Task: estimate the r2SCAN meta-GGA result for Sc<sub>2</sub>InN<sub>3</sub> (Immm) (under biaxial strain of +0.8% in the (010) plane).
Answer: lowest zone-center optical phonon frequency (negative if imaginary) 134.5 1/cm, directionally averaged lattice thermal conductivity κ<sub>L</sub> at 300 K 14.38 W m-1 K-1 and directionally averaged lattice thermal conductivity at 300 K without isotope scattering 14.39 W m-1 K-1

Task: estimate the r²SCAN+D3(BJ)-ATM result for Rb<sub>2</sub>TlInO<sub>4</sub> (P2/m) (under biaxial strain of -2% in the (010) plane).
Answer: lowest zone-center optical phonon frequency (negative if imaginary) 80.30 1/cm, ε<sub>∞</sub> (isotropic average) 4.194 and n<sub>∞</sub> (orientational average) 2.048

Q: What does r2SCAN meta-GGA give for AgIn3As2S2 (P-4m2) (at 1.5 GPa)?
A: The lowest zone-center optical phonon frequency (negative if imaginary) is 29.98 1/cm.

Task: estimate the DFT (PBEsol) result for La4Pb3GeO4 (I4mm) (on the lattice of La4SnPb3O4) (remark: without LO-TO splitting).
Answer: highest optical phonon frequency at Γ 494 1/cm

Task: estimate the DFT (PBEsol) result for W<sub>2</sub>VC<sub>3</sub> (Cm).
Answer: bulk modulus B 369 GPa

Q: What does DFT (PBEsol) give for TiOsIrAl (F-43m)?
A: The atomic volume is 14 A^3/atom.

Q: What does PBEsol+SOC give for half-Heusler TiPtGe (F-43m) (under biaxial strain of -0.8% in the (001) plane)?
A: The theoretical band-gap energy is 0.6 eV.

Q: What does DFT (PBEsol) give for Na<sub>2</sub>MgZrSe<sub>4</sub> (P2/m)?
A: The atomic volume is 23 A^3/atom.

Q: What does DFT (PBEsol) give for CuGaAl<sub>2</sub> (Cmcm)?
A: The bulk resistivity at room temperature is 10 μΩ-cm.

Q: What does r2SCAN meta-GGA give for Y<sub>2</sub>Ag<sub>2</sub>Te (P-6m2) (in the Y<sub>2</sub>Cu<sub>2</sub>Te lattice)?
A: The lowest zone-center optical phonon frequency (negative if imaginary) is -90.26 1/cm.

Q: What does DFT-LDA give for ordered Sc<sub>0.25</sub>Al<sub>0.75</sub>N (P3m1)?
A: The atomic volume is 11 A^3/atom.

Q: What does DFT (PBEsol) give for Al4PAs3 (Pmm2) (-3% uniaxial strain along [001])?
A: The lowest zone-center optical phonon frequency (negative if imaginary) is 86.15 1/cm, the directionally averaged lattice thermal conductivity κ<sub>L</sub> at 300 K is 42.39 W m-1 K-1 and the directionally averaged lattice thermal conductivity at 300 K without isotope scattering is 42.39 W m-1 K-1.

Task: estimate the MACE-MPA-0 (machine-learned potential) result for Ta4Nb4MnFe (Cmmm).
Answer: atomic volume 17 A^3/atom

Task: estimate the SevenNet-l3i5 (machine-learned potential) result for Pd<sub>5</sub>Li (Cmmm) (remark: without LO-TO splitting).
Answer: highest optical phonon frequency at Γ 317 1/cm

Task: estimate the PBEsol+SOC result for Mn<sub>3</sub>Pb (P6<sub>3</sub>/mmc).
Answer: magnetic moment 1.2 μB/atom

Q: What does r2SCAN meta-GGA give for L12 TiCo<sub>3</sub> (+2.4% biaxial (110) strain at constant perpendicular cell length) (remark: doubtful)?
A: The electronic density of states near the Fermi level (within about 0.2 eV) is 0.826 states/eV per atom, the average electron speed at the Fermi level is 2.703 10⁵ m/s, the spin polarization near E<sub>F</sub> is -93.28 %, the highest spin magnetic moment among all atomic sites is 1.368 μB, the E<sub>strain</sub> is 18.36 meV/atom and the ⟨σ<sub>∥</sub>⟩ (tension positive) is 9.952 GPa.

Task: estimate the DFT (PBEsol) result for CaNiGeSi<sub>2</sub> (I4mm).
Answer: lowest zone-center optical phonon frequency (negative if imaginary) 118.6 1/cm

Q: What does DFT (PBEsol) give for Zr<sub>4</sub>TiNb<sub>3</sub>Ge<sub>4</sub> (I-42m)?
A: The atomic volume is 18 A^3/atom.

Q: What does HSE06 hybrid DFT give for ordered Mg<sub>0.25</sub>Cd<sub>0.75</sub>Te (P3m1) (uniaxial strain ∥ [1-100]: -1%)?
A: The theoretical direct gap E<sub>g</sub>,dir is 1.802 eV, the E<sub>strain</sub> is 0.430 meV/atom and the uniaxial stress (tension positive) is -0.389 GPa.

Task: estimate the r2SCAN meta-GGA result for Hf<sub>4</sub>O (Pm-3m).
Answer: atomic volume 18 A^3/atom

Q: What does DFT (PBEsol) give for HfZrTa<sub>2</sub>N<sub>4</sub> (Pmm2)?
A: The electronic density of states near the Fermi level (within about 0.2 eV) is 0.302 states/eV per atom, the VRH shear modulus G is 176.2 GPa, the Young's modulus (Voigt–Reuss–Hill average) is 445.3 GPa, the Poisson's ratio (Voigt–Reuss–Hill average) is 0.264, the aggregate compressional wave velocity V<sub>P</sub> is 6.492 km/s and the v<sub>t</sub> (polycrystal) is 3.679 km/s.

Task: estimate the HSE06 hybrid DFT result for Mn<sub>7</sub>Pd (Im-3m).
Answer: lowest zone-center optical phonon frequency (negative if imaginary) -30.02 1/cm

Task: estimate the DFT (PBEsol) result for TaPt (Cmcm) (under biaxial strain of +1.5% in the (010) plane).
Answer: electronic density of states near the Fermi level (within about 0.2 eV) 0.887 states/eV per atom, average electron speed at the Fermi level 3.417 10⁵ m/s, E<sub>strain</sub> 8.706 meV/atom and ⟨σ<sub>∥</sub>⟩ (tension positive) 5.582 GPa

Task: estimate the DFT (PBEsol) result for Ba<sub>2</sub>Sr<sub>2</sub>Cd<sub>4</sub>Si<sub>3</sub>Ge (I4mm).
Answer: electronic density of states near the Fermi level (within about 0.4 eV) 0.265 states/eV per atom, VRH shear modulus G 27.54 GPa, Young's modulus (Voigt–Reuss–Hill average) 68.12 GPa, elastic tensor component C<sub>11</sub> 86.57 GPa, elastic tensor component C<sub>12</sub> 16.39 GPa and elastic tensor component C<sub>13</sub> 28.42 GPa

Q: What does PET-OMat-S (machine-learned potential) give for orthorhombic BeSiN<sub>2</sub> (under biaxial strain of -0.8% in the (001) plane)?
A: The E<sub>strain</sub> is 2.039 meV/atom and the ⟨σ<sub>∥</sub>⟩ (tension positive) is -4.865 GPa.

Task: estimate the r2SCAN meta-GGA result for Cd2Zn2SSe3 (R3m).
Answer: enthalpy of formation -0.8 eV per atom

Q: What does r2SCAN meta-GGA give for ZnCoB (P4/nmm)?
A: The bulk resistivity at room temperature is 15 μΩ-cm.

Task: estimate the r2SCAN meta-GGA result for PdSO4 (C2/c) (remark: doubtful: it relaxed to a cell whose proportions differ from the given one's by over 8%).
Answer: theoretical direct gap E<sub>g</sub>,dir 1.468 eV

Q: What does HSE06 hybrid DFT give for ω-Ti (uniaxial strain ∥ [0001]: +0.75%)?
A: The theoretical band-gap energy is 0.0 eV.
Experiment gives unstrained Ti (P63/mmc) a band gap of 0 eV (a metal, no gap).

Q: What does r²SCAN+D3(BJ)+SOC give for Ta<sub>3</sub>Ru (Immm)?
A: The atomic volume is 17 A^3/atom.

Q: What does MACE-MPA-0 (machine-learned potential) give for chalcopyrite AgInTe<sub>2</sub> (under biaxial strain of -2.4% in the (100) plane)?
A: The lowest zone-center optical phonon frequency (negative if imaginary) is 27.05 1/cm.

Q: What does r2SCAN meta-GGA give for CdPbSn<sub>2</sub>Te<sub>4</sub> (P2/m)?
A: The crystallographic density D<sub>x</sub> is 6.946 g/cm³, the mean nearest-neighbour (NN) spacing is 3.142 Å, the lattice constant a is 7.738 Å, the unit cell dimension b is 4.495 Å, the unit-cell parameter c is 7.784 Å and the conventional unit-cell parameter β is 109.5 °.